DFT-r2SCAN gives Co5Al4 in I4/mmm (remark: doubtful: the cells may be in different spin or electronic states, so their differences needn't come from the stated change) a density of states within about 0.2 eV of the Fermi level of 0.522 states/eV per atom, a spin polarisation near the Fermi level of -24.05 % and a largest spin moment on one atom of 1.428 μB.
DFT-PBEsol predicts that triclinic CaGe₂O₅ (biaxial ε_∥ = -1.5%, (001) plane) has a volume of 11.2 Å³/atom. In experiments on unstrained CaGe2O5 (P-1), the volume is 11.35 Å³/atom (diffraction).